Calculated properties

MACE-MPA-0 (machine-learned potential) predicts that trigonal LiYOSe [P3m1] has a cell volume per atom of 19.2 Å^3/atom.

PET-OMat-S (machine-learned potential) predicts that orthorhombic iron tantalum oxide (FeTaO₄) [F222] has a cell volume per atom of 12.8 Å^3/atom.

DFT (LDA) gives rhombohedral AlBN₂ [R3m] (-0.5% uniaxial strain along [0001]) a cell volume per atom of 7.9 Å^3/atom.

Experimentally, CdSe (P63mc) has a volume of 28.05 Å³/atom (diffraction). Stillinger-Weber (force field) predicts that zinc-blende CdSe [F4̄3m] has a cell volume per atom of 27.7 Å^3/atom.

MACE-MPA-0 (machine-learned potential) gives In3GaAl4O12 [R3] a cell volume per atom of 10.3 Å^3/atom.

DFT-PBEsol gives trigonal Mg₃Si₂GeP₆ [P31m] a cell volume per atom of 21.6 Å^3/atom.

DFT-r2SCAN gives rhombohedral indium gallium sulfide (InGaS₃) [R32] a cell volume per atom of 20.2 Å^3/atom.

DFT-PBEsol predicts that rhombohedral ordered SnS₀.₅Se₀.₅ [R3̄m] has a cell volume per atom of 24.9 Å^3/atom.

PET-OMat-S (machine-learned potential) predicts that tetragonal vanadium titanium cobalt silicide (VTiCoSi₂) [I4̄m2] has a cell volume per atom of 14.1 Å^3/atom.

CHGNet 0.3.0 (machine-learned potential) gives Ba2LaCu3O7 [Pmmm] (+1.6% biaxial strain in the (001) plane) a cell volume per atom of 14.5 Å^3/atom.

Experimentally, TiO2 (P42/mnm) has a volume of 10.41 Å³/atom (diffraction). DFT-PBEsol gives trigonal titanium oxide (TiO₂) [P3₂21] a cell volume per atom of 19.7 Å^3/atom.

PET-OMat-S (machine-learned potential) predicts that hexagonal niobium chromium molybdenum carbide (NbCr₄MoC₆) [P6̄m2] has a cell volume per atom of 9.2 Å^3/atom.

PET-OMat-S (machine-learned potential) predicts that trigonal Ga₃NP₂ [P3m1] has a cell volume per atom of 17.7 Å^3/atom.

PET-OMat-S (machine-learned potential) predicts that V2CrTa3C6 [C2/m] (+2.4% biaxial strain in the (100) plane) has a cell volume per atom of 10.5 Å^3/atom.

MACE-MPA-0 (machine-learned potential) predicts that rhombohedral lead zirconium tin oxide (Pb₅Zr₃Sn₂O₁₅) [R3m] has a cell volume per atom of 15.0 Å^3/atom.

Experiment gives InS (Pnnm) a volume of 23.29 Å³/atom (diffraction). PET-OMAD-S+D3(BJ) (machine-learned potential) gives InS [C2/m] a cell volume per atom of 21.2 Å^3/atom.

As measured, unstrained ZnS (P63mc) has a volume of 19.81 Å³/atom (diffraction). DFT-PBEsol gives wurtzite ZnS [P63mc] (-3.6% uniaxial strain along [11-20]) a cell volume per atom of 18.9 Å^3/atom.

PET-MAD-S 1.6 (machine-learned potential) gives cubic lithium tungsten chloride (Li₃WCl₆) [Fm3̄m] a cell volume per atom of 22.8 Å^3/atom.

PET-MAD-S 1.6 (machine-learned potential) gives rhombohedral Au₄SrCTe [R3m] a cell volume per atom of 21.7 Å^3/atom.

DFT-r2SCAN gives hexagonal intermetallic Au₂In [P6₃/mmc] a cell volume per atom of 19.1 Å^3/atom.

MACE-MPA-0 (machine-learned potential) gives Hg-1223 (Cu₃Ca₂Ba₂HgO₈) a cell volume per atom of 15.5 Å^3/atom.

EAM (force field) gives Co2Ni3Cu3 [P4mm] (+2% biaxial strain in the (110) plane) a cell volume per atom of 11.5 Å^3/atom.

MACE-MPA-0 (machine-learned potential) predicts that tetragonal lanthanum ruthenium aluminum oxide (La₂RuAlO₆) [I4/m] (-2.4% uniaxial strain along [001]) has a cell volume per atom of 11.9 Å^3/atom.

PET-OMat-S (machine-learned potential) predicts that cubic iron silicide (FeSi) [F4̄3m] has a cell volume per atom of 17.2 Å^3/atom.

Measurements on VB2 (P6/mmm) find a volume of 7.82 Å³/atom (diffraction). DFT-PBEsol predicts that AlB2-type VB₂ [P6/mmm] has a cell volume per atom of 7.7 Å^3/atom.

DFT-PBE gives cubic vanadium cobalt germanide (VCo₂Ge) [Fm3̄m] a cell volume per atom of 12.0 Å^3/atom.

When unstrained Si3N4 (P31c) is measured, the volume is 10.49 Å³/atom (diffraction). GFN1-xTB (tight binding) gives α-Si₃N₄ (-2% biaxial strain in the (0001) plane) a cell volume per atom of 11.1 Å^3/atom.

PBE+D3(BJ) gives ε-InSe [P6̄m2] a cell volume per atom of 29.0 Å^3/atom.

DFT-PBEsol gives orthorhombic intermetallic MnPdCoPt₅ [Pmm2] a cell volume per atom of 14.2 Å^3/atom.

PET-OMat-S (machine-learned potential) gives cubic FePbCaSrO₆ [F4̄3m] a cell volume per atom of 13.4 Å^3/atom.

DFT-PBEsol gives monoclinic Ga₂In₄P₃Sb₃ [Cm] (+1.6% biaxial strain in the (001) plane) a cell volume per atom of 28.2 Å^3/atom.

In the lab, unstrained ZrO2 (P21/c) shows a volume of 11.72 Å³/atom (diffraction). rigid-ion Morse (force field) predicts that rutile-type ZrO₂ (+2.4% biaxial strain in the (001) plane) has a cell volume per atom of 13.2 Å^3/atom.